{"compound": "Sn2S3Se", "system": "sheet", "method": "DFT (PBE)", "remark": "doubtful", "VBM depth below vacuum [eV]": 6.5}
{"compound": "LiBaB3S6", "space_group": "Cc", "system": "under biaxial strain of +2% in the (001) plane", "method": "PET-OMat-S (machine-learned potential)", "energy relative to the unstrained structure [meV per atom]": 2.614, "mean in-plane stress σ_∥ (positive = tensile) [GPa]": 0.888}
{"compound": "LaYO3", "space_group": "P3m1", "system": "-2.25% axial strain along [1-100] at fixed cross-section", "method": "DFT (PBE)", "energy relative to the unstrained structure [meV per atom]": 5.311, "σ (uniaxial, tension positive) [GPa]": -4.893}
{"compound": "MgZn2O3", "space_group": "Cmc2_1", "system": "Cmc21 atomic arrangement with 56% mixed pairs", "method": "DFT (PBE)", "atomic volume [Å3/atom]": 12}
{"compound": "CdCuO2", "space_group": "P2_1/m", "method": "SevenNet-l3i5 (machine-learned potential)", "remark": "doubtful: it includes the strain energy of another functional's geometry", "E_f [eV/atom]": -0.7}
{"compound": "Li2CdSnS4", "space_group": "Pmn2_1", "method": "DFT (PBEsol)", "calculated E_g^dir [eV]": 1.923, "experiment": "band gap = 3.26 eV (orthorhombic)"}
{"compound": "ScAlO3", "space_group": "R3c", "method": "DFT (PBE)", "bulk elastic modulus [GPa]": 179, "experiment": "ScAlO3 (Pnma): bulk modulus = 218 GPa (isothermal equation of state from diffraction to 5.2 GPa)"}
{"compound": "GeSSe", "space_group": "P3m1", "method": "PET-OMat-S+D3(BJ) (machine-learned potential)", "remark": "without LO-TO splitting", "top zone-centre optical mode [cm^-1]": 348}
{"compound": "CrWHfN3", "space_group": "P3m1", "method": "PW91", "remark": "not the ground state; doubtful: it includes the strain energy of another functional's geometry", "E_f [eV/atom]": -0.6}
{"compound": "TmNi4Ge12", "space_group": "Im-3", "method": "DFT (PBE)", "E_f [eV/atom]": -0.2}
{"compound": "CaAsO3", "space_group": "Fm-3m", "method": "DFT (PBEsol)", "calculated E_g^dir [eV]": 1.738}
{"compound": "SrMgGe", "space_group": "F-43m", "method": "DFT (LDA)", "min. optical phonon freq. at Γ (imag. as negative) [cm^-1]": 176.1}
{"compound": "NbW3SSe7", "space_group": "P3m1", "system": "+2% axial strain along [1-100] at fixed cross-section", "method": "PBE+D3(BJ)", "avg. NN distance r_NN [Å]": 2.532, "shortest W nearest-neighbour distance [Å]": 2.433, "maximum first-shell W–neighbour separation r_max [Å]": 2.563}
{"compound": "WTe2", "system": "sheet", "method": "PW91", "density of states within about 0.2 eV of the Fermi energy [states/eV per atom]": 0.165}
{"compound": "AgTaO3", "space_group": "R-3c", "method": "DFT (PBEsol)", "calculated density [g/cm³]": 9.345, "avg. NN distance r_NN [Å]": 2.066, "lattice parameter a [Å]": 5.478, "unit-cell parameter c [Å]": 13.82, "mean bond length between the Ag site and its 6 nearest neighbours [Å]": 2.590, "experiment": "AgTaO3 (perovskite type): density = 9.244 g/cm³ (X-ray cell volume)"}
{"compound": "RhPtAl2", "space_group": "P4/mmm", "system": "-1.5% biaxial strain in the (001) plane", "method": "DFT (PBEsol)", "atomic volume [Å3/atom]": 14}
{"compound": "CO2", "space_group": "P3_121", "method": "DFT (r2SCAN)", "energy relative to the P6222 phase [meV per atom]": -174.2}
{"compound": "wurtzite ZnO", "system": "uniaxial [11-20] strain of +2%", "method": "DFT (PBE)", "atomic volume [Å3/atom]": 12, "experiment": "unstrained ZnO (P63mc): volume = 11.90 Å³/atom (293 K, diffraction)"}
{"compound": "Pt7Au", "space_group": "Fm-3m", "method": "EAM (force field)", "longitudinal wave speed c_L in a polycrystal [km s⁻¹]": 3.985, "transverse acoustic velocity v_T in polycrystalline form [km s⁻¹]": 1.572, "Debye temperature from elastic constants [K]": 213.7}
{"compound": "MoSiC2", "space_group": "P6_3mc", "method": "DFT (r2SCAN)", "density of states within about 0.2 eV of the Fermi energy [states/eV per atom]": 0.407}
{"compound": "HfGe2Si3N8", "space_group": "Pm", "system": "+0.8% biaxial strain in the (100) plane", "method": "DFT (PBEsol)", "remark": "doubtful", "directional harmonic mean hole mass ⟨1/m_h*⟩⁻¹ [mₑ]": 1.472}
{"compound": "InGaAlAs3", "space_group": "Imm2", "method": "PET-OMat-S (machine-learned potential)", "E_f [eV/atom]": -0.3}
{"compound": "Hf4CN", "space_group": "P2/c", "method": "DFT (PBE)", "density of states within about 0.4 eV of the Fermi energy [states/eV per atom]": 0.448}
{"compound": "RuFe5Pt2", "space_group": "Cmmm", "method": "DFT (r2SCAN)", "density of states within about 0.2 eV of the Fermi energy [states/eV per atom]": 0.966, "spin polarisation in the vicinity of the Fermi level [%]": -47.72, "largest on-site spin moment [Bohr magnetons]": 3.100}